DFT results

ScVTe10 (space group Amm2), sheet, 1 layer
functional: PBE+D3(BJ)
computed band gap Eg: 0.00 eV

SrLa, slab model of the (11-20) surface, about 12 Å thick, with calcium in place of the outermost strontium
functional: GGA-PBEsol
computed band gap Eg: 0.00 eV

In2AlPSb2 (space group Imm2), (010) surface, 8.8 Å film
functional: GGA-PBE
computed band gap Eg: 0.41 eV

marcasite FeTe2
functional: r²SCAN
computed band gap Eg: 0.40 eV
lab value: band gap 0.35 eV (electrical transport)

2H-AlP
functional: r²SCAN+D4
computed band gap Eg: 2.31 eV
lab value: AlP (phase not stated): band gap 2.5 eV (rounded value)

wurtzite GaSb, (10-10) surface, slab thickness = 15.2 Å
functional: GGA-PBEsol
computed band gap Eg: 0.39 eV
lab value: GaSb (P63mc): band gap 0.84 eV (nanostructure, monochromated valence EELS onset)

ZrSiO4 (space group I-4m2, tetragonal), (1 0 0) surface, slab thickness = 7.5 Å
functional: HSE06@PBE
computed band gap Eg: 4.85 eV
lab value: bulk ZrSiO4 (I41/amd): band gap 7.1 eV (estimate from synchrotron-excited luminescence spectra)

Au2CuSn3 (space group R-3c, rhombohedral), (11-20) surface, slab thickness = 3.7 Å
functional: GGA-PBE
computed band gap Eg: 0.00 eV

Al2InGa3Sb6 (space group Cm, monoclinic)
functional: LAK
computed band gap Eg: 0.59 eV

HfGe2, slab model of the (001) surface, about 9 Å thick, with lutetium in place of the outermost hafnium
functional: GGA-PBE
computed band gap Eg: 0.00 eV

PdMg3 (space group Pm-3m, cubic), (1 1 1) surface, slab thickness = 7.2 Å
functional: LDA
computed band gap Eg: 0.00 eV

Pt2Mo-type VNi2, (0 1 0) surface, slab thickness = 8.8 Å
functional: LDA
computed band gap Eg: 0.00 eV

pyrite-type ZnSe2, (1 1 0) surface, slab thickness = 6.7 Å
functional: HSE
computed band gap Eg: 1.65 eV

In2SeS (space group P3m1), sheet, 4 layers
functional: HSE06@PBE
computed band gap Eg: 1.47 eV

ordered Hf0.5Zr0.5SSe (space group Cm, monoclinic)
functional: r²SCAN
computed band gap Eg: 0.76 eV

CoNi3 (space group P63/mmc, hexagonal)
functional: WC
computed band gap Eg: 0.00 eV

SnSSe (space group P21/m, monoclinic), nanosheet, layer count 2
functional: LDA
computed band gap Eg: 0.75 eV
lab value: SnSSe (alloy, P-3m1): band gap 1.59 eV (nanostructure, diffuse reflectance)

AlN (space group F-43m, cubic), (1 1 0) surface, slab thickness = 7.8 Å
functional: PBE0@PBE
computed band gap Eg: 4.24 eV
lab value: bulk AlN (zincblende, F-43m): band gap 5.34 eV

ferroelectric NaNO2
functional: HSE06@PBE
computed band gap Eg: 4.35 eV
lab value: optical gap 3.14 eV (293.15 K, optical absorption edge)

SnS2 (space group I-42d, tetragonal), (1 1 0) surface, slab thickness = 5.7 Å
functional: LDA
computed band gap Eg: 1.68 eV
lab value: bulk SnS2 (2H, P-3m1): band gap 2.2 eV (indirect)

MoS2, nanosheet
functional: GGA-PBEsol
computed band gap Eg: 1.81 eV

TiO2-B
functional: GGA-PBE
computed band gap Eg: 2.75 eV
lab value: band gap 3.0 eV (TiO2 (B), n-type)

cooperite (PtS), (1 0 1) surface, slab thickness = 9.2 Å
functional: GGA-PBEsol
computed band gap Eg: 0.20 eV
lab value: bulk PtS (P42/mmc): band gap 1.4 eV (powder, diffuse reflectance)

InAs, slab model of the (110) surface, about 9 Å thick, with phosphorus in place of the outermost arsenic
functional: HSE06@PBE
computed band gap Eg: 1.43 eV